Computed values

Task: estimate the GGA-PBE result for a two-dimensional crystal of Ge1 Se1 (+1.5% biaxial strain in its plane).
Answer: computed direct gap Eg,dir 1.321 eV

Task: estimate the revPBE result for cubic SrZrO3 (at 1.5 GPa).
Answer: computed direct gap Eg,dir 3.695 eV

In experiments on TiZrO4 (alloy, Pbcn), the band gap is 3.65 eV (diffuse reflectance at room temperature).
Q: What does r²SCAN give for TiZrO4 (I41/a)?
A: The computed direct gap Eg,dir is 3.742 eV.

Q: What does GGA-PBEsol give for SnSiO4 (Cmmm) (on the lattice of GeSiO4)?
A: The computed direct gap Eg,dir is 4.226 eV.

As measured, GeBi4Te7 (P-3m1) at ambient pressure has a band gap of 0.21 eV (electrical resistivity).
Q: What does HSE06@PBE give for GeBi4Te7 (P-3m1) (at 3 GPa) (remark: doubtful: the step to a band edge, which was taken from another method's bands, may not hold here)?
A: The computed direct gap Eg,dir is 0.479 eV.

Q: What does GGA-PBE give for a two-dimensional crystal of Se1 Sn1?
A: The computed direct gap Eg,dir is 1.279 eV.

Q: What does HSE give for Mo1 Si6 W2 (C222) (+1% biaxial strain in the (001) plane)?
A: The computed direct gap Eg,dir is 0.860 eV.

Task: estimate the GGA-PBEsol result for Ge1 Si7 Sn4 (Pm) (-1% biaxial strain in the (001) plane) (remark: doubtful: the gap is so narrow that the bands may be crossed or inverted).
Answer: computed direct gap Eg,dir 0.201 eV